At the PBE level, TiMo3Ru4 in Cmmm shows a density of 10.43 g/cm³, a mean distance to the nearest neighbour of 2.602 Å, a lattice constant a of 6.858 Å, a lattice constant b of 11.77 Å, a lattice constant c of 2.920 Å and a mean distance from the Mo site to its 14 nearest neighbours of 2.886 Å. According to r2SCAN, Sc2O3 in R-3c has an elastic constant C33 of 265.4 GPa and an elastic constant C44 of 92.88 GPa. At the optB86b-vdW level, SiPd in P63/mmc (remark: doubtful) shows a mean Fermi velocity of 6.803 10⁵ m/s. According to PBE, Fe7Co4Mn3 in P4/mmm has a net magnetic moment of 2.03 μB per atom. According to PET-OMAD-S (machine-learned potential), PdCu5 in C2/m ((010) biaxial strain, ε = +1.6%) has a volume of 12.2 Å³ per atom. According to r2SCAN, YAlO3 in R-3c (remark: doubtful: the cell is unstable against strain in DFT) has a shear modulus (Hill average) of 127.8 GPa, a Young's modulus (Hill average) of 319.3 GPa, an elastic constant C11 of 399.1 GPa, an elastic constant C12 of 169.2 GPa, an elastic constant C13 of 96.01 GPa and an elastic constant C33 of 396.1 GPa. At the HSE06 level, TaVO5 in Pnma (-1.2% biaxial strain in the (001) plane) shows a calculated smallest direct gap of 3.513 eV. At the PBE level, Cu3NbSe2S2 in Cmm2 ((001) biaxial strain, ε = -0.5%) shows a calculated smallest direct gap of 1.917 eV. According to vdW-DF-C09, L12 TaIr3 in Pm-3m (+1.5% biaxial strain in the (001) plane) (remark: without LO-TO splitting) has a highest zone-center phonon frequency of 178 cm⁻¹. According to vdW-DF-C09, ZrPtS4 in P2/m (+3% [010] uniaxial strain) has a calculated smallest direct gap of 0.769 eV. At the PBE level, Sr2NbRuO6 in P4/mbm shows a density of states within about 0.4 eV of the Fermi level of 0.281 states/eV per atom, a spin polarisation near the Fermi level of -37.86 % and a largest spin moment on one atom of 0.749 μB. At the SevenNet-0 (machine-learned potential) level, Sc2InN3 in I4/mmm (-2.25% uniaxial strain along [001], other dimensions held) shows a lowest optical phonon at the zone centre (negative if imaginary) of 141.2 cm⁻¹. At the HSE06 level, a sheet of WSeTe (remark: doubtful) shows an ionization potential of 5.67 eV. At the PBEsol level, Zr2TaCo2Si3 in Cmc21 (+1.6% biaxial strain in the (001) plane) shows a longest distance from Zr to its first shell of neighbours of 3.385 Å and a strain normal to the (001) plane of -0.979 %. At the PBEsol level, GaAl2B3N6 in Cm shows a formation energy of -0.96 eV per atom. At the PBE level, BaSrMn2O6 in P-6m2 (remark: not the ground state; doubtful: the gap is so narrow that the bands may be inverted) shows a hole mass (harmonic mean over directions) of 3.014 m_e. At the PBE0@PBE level, W4S3Se4Te in Cm (-1.6% [010] uniaxial strain) shows a calculated band gap of 2.04 eV. At the HSE06 level, LiNbO3-type InFeO3 (remark: not the ground state) shows a net magnetic moment of 1.00 μB per atom. At the PBEsol level, ZnTe in Cmcm (remark: doubtful) shows a density of 6.998 g/cm³. As measured, ZnTe (zincblende, F-43m) has a density of 5.6 g/cm³ (300 K). At the PET-OMat-S (machine-learned potential) level, ErTlSe2 in R-3m (remark: without LO-TO splitting) shows a highest zone-center phonon frequency of 157 cm⁻¹. At the r2SCAN level, In6Se7 in P21/m (+2% uniaxial strain along [100]) shows a calculated smallest direct gap of 0.310 eV. As measured, unstrained In6Se7 (P21/m) has a smallest direct gap of 0.77 eV (300 K, microthermoreflectance). According to Stillinger-Weber (force field), Cd4SSeTe2 in Pm ((001) biaxial strain, ε = +1.5%) has a volume of 30.5 Å³ per atom. According to PBE, CdHgZn2S4 in P3m1 has a lattice constant a of 4.013 Å, a lattice constant c of 13.30 Å, a density of 5.122 g/cm³ and a mean distance to the nearest neighbour of 2.415 Å. According to RPBE, L10 FeNi in P4/mmm (-2% biaxial strain in the (001) plane) has a net magnetic moment of 1.60 μB per atom. Experimentally, unstrained Fe0.5Ni0.5 (alloy, Fm-3m) has a saturation moment per atom of 1.69 μB (experimental value quoted from Swartzendruber et al.).